Simulation summary

Formula & Symmetry & Method & Result & expt. \\
\hline
Hg2Nb2O7 & Fd-3m & HSE06 & computed minimum direct band gap 2.63 eV & - \\
Li2CuW2O8 & P-1 & r²SCAN+U & computed minimum direct band gap 1.56 eV & - \\
γ-Ca2SiO4 & Pnma & HSE06 & computed minimum direct band gap 6.06 eV & - \\
AlGeTe & R-3m & HSE06 & computed minimum direct band gap 1.26 eV; computed SOC-corrected band gap 1.19 eV & - \\
wurtz-stannite Ag₂CdSiS₄ & - & r²SCANh & computed minimum direct band gap 2.18 eV; computed SOC-corrected band gap 2.17 eV; calculated density 4.52 g cm⁻³; energy above the convex hull of competing phases -14 meV/atom & band gap 2.56 eV (powder, diffuse reflectance) \\
AgMg2GaTe4 & I-42m & HSE06 & computed minimum direct band gap 2.15 eV; computed SOC-corrected band gap 1.91 eV; calculated density 4.73 g cm⁻³; energy above the convex hull of competing phases 10 meV/atom & - \\
As16S17 & P1 & HSE06 & computed minimum direct band gap 2.53 eV & - \\
rhombohedral SrGa₂Sb₂O₇ & R32, no. 155 & HSE06 & computed minimum direct band gap 4.56 eV; computed SOC-corrected band gap 4.26 eV & - \\
Mn3Nb6O11 & P-3m1 & HSE06 & computed minimum direct band gap 1.63 eV; computed SOC-corrected band gap 1.22 eV & - \\
Sr3AlO4F & I4/mcm & HSE06 & computed minimum direct band gap 6.30 eV & - \\
luzonite-type InGa3P4 & P-43m & HSE06 & computed minimum direct band gap 2.09 eV; computed SOC-corrected band gap 2.05 eV & - \\
Na6ZnS4 & P63mc & r²SCAN+rVV10 & computed minimum direct band gap 2.69 eV & band gap 3.47 eV (diffuse reflectance) \\